1. rhombohedral CdF6Pb (#148): HSE computed smallest direct gap 4.306 eV
2. trigonal yttrium oxyselenide (#164): HSE computed smallest direct gap 3.402 eV
3. orthorhombic strontium orthostannate (#64), biaxially strained by -3% in the (100) plane, cell otherwise fixed: HSE computed smallest direct gap 5.404 eV, energy relative to the unstrained cell 28.15 meV/atom, mean in-plane stress, positive in tension -10.93 GPa [experiment: unstrained Sr2SnO4 (Cmce): optical gap 4.6 eV (roughly, at an unstated temperature, by optical absorption)]
4. tetragonal silver metaborate (#122): r²SCAN computed smallest direct gap 2.111 eV
5. SrSc2S4 (I422): HSE computed smallest direct gap 2.773 eV, hole mass (harmonic mean over directions) 1.069 m_e
6. monoclinic IrPSb (#14), biaxially strained by +3% in the (001) plane, cell otherwise fixed: HSE computed smallest direct gap 1.250 eV
7. orthorhombic SSeTe2Zn4 (#38): r2SCAN50 computed smallest direct gap 4.328 eV
8. HfS2 (Fd-3m): HSE computed smallest direct gap 1.420 eV